{"compound": "Sr2TeF2", "space_group": "I4/mmm", "method": "an estimate of Ce³⁺'s light (PBEsol ΔSCF and a learned potential's force constants)", "estimated Stokes shift of the Ce³⁺ emission [eV]": 0.37, "estimated PL linewidth of each Ce(III) doublet component at T = 300 K [meV]": 234}
{"compound": "CaLa₄Si₃O₁₃", "space_group": "P6₃", "method": "an estimate of Ce³⁺'s light (r2SCAN+U ΔSCF and a learned potential's force constants)", "estimated Stokes shift of the Ce³⁺ emission [eV]": 0.29, "estimated PL linewidth of each Ce(III) doublet component at T = 300 K [meV]": 221}
{"compound": "Gd₂OS₂", "space_group": "Pnma", "method": "an estimate of Ce³⁺'s light (PBEsol ΔSCF and a learned potential's force constants)", "estimated Stokes shift of the Ce³⁺ emission [eV]": 0.33, "estimated PL linewidth of each Ce(III) doublet component at T = 300 K [meV]": 227}
{"compound": "suolunite (Ca₂Si₂O₅(OH)₂·H₂O)", "method": "an estimate of Ce³⁺'s light (r2SCAN+U ΔSCF and a learned potential's force constants)", "estimated Stokes shift of the Ce³⁺ emission [eV]": 0.43, "estimated PL linewidth of each Ce(III) doublet component at T = 300 K [meV]": 271}
{"compound": "RbGdO2", "space_group": "R-3m", "method": "an estimate of Ce³⁺'s light (PBEsol ΔSCF and a learned potential's force constants)", "estimated Stokes shift of the Ce³⁺ emission [eV]": 0.28, "estimated PL linewidth of each Ce(III) doublet component at T = 300 K [meV]": 228}
{"compound": "CaFe2O4-type strontium yttrium oxide", "system": "site: Sr", "method": "an estimate of Ce³⁺'s light (PBEsol ΔSCF and a learned potential's force constants)", "estimated Stokes shift of the Ce³⁺ emission [eV]": 0.35, "estimated PL linewidth of each Ce(III) doublet component at T = 300 K [meV]": 235}
{"compound": "double perovskite Cs₂LiLuCl₆", "method": "an estimate of Ce³⁺'s light (r2SCAN+U ΔSCF and a learned potential's force constants)", "estimated Stokes shift of the Ce³⁺ emission [eV]": 0.11, "estimated PL linewidth of each Ce(III) doublet component at T = 300 K [meV]": 132}
{"compound": "lanthanum magnesium hafnium oxide La₂MgHfO₆", "space_group": "R3̄", "method": "an estimate of Ce³⁺'s light (r2SCAN+U ΔSCF and a learned potential's force constants)", "estimated Stokes shift of the Ce³⁺ emission [eV]": 0.37, "estimated PL linewidth of each Ce(III) doublet component at T = 300 K [meV]": 246}
{"compound": "Gd(CN2)Cl", "space_group": "P21/m", "method": "an estimate of Ce³⁺'s light (r2SCAN+U ΔSCF and a learned potential's force constants)", "estimated Stokes shift of the Ce³⁺ emission [eV]": 0.43, "estimated PL linewidth of each Ce(III) doublet component at T = 300 K [meV]": 262}
{"compound": "β-barium tetraborate", "method": "an estimate of Ce³⁺'s light (r2SCAN+U ΔSCF and a learned potential's force constants)", "estimated Stokes shift of the Ce³⁺ emission [eV]": 0.18, "estimated PL linewidth of each Ce(III) doublet component at T = 300 K [meV]": 182}
{"compound": "sodium gadolinium iodide Na₃GdI₆", "space_group": "C2", "method": "an estimate of Ce³⁺'s light (PBEsol ΔSCF and a learned potential's force constants)", "estimated Stokes shift of the Ce³⁺ emission [eV]": 0.14, "estimated PL linewidth of each Ce(III) doublet component at T = 300 K [meV]": 144}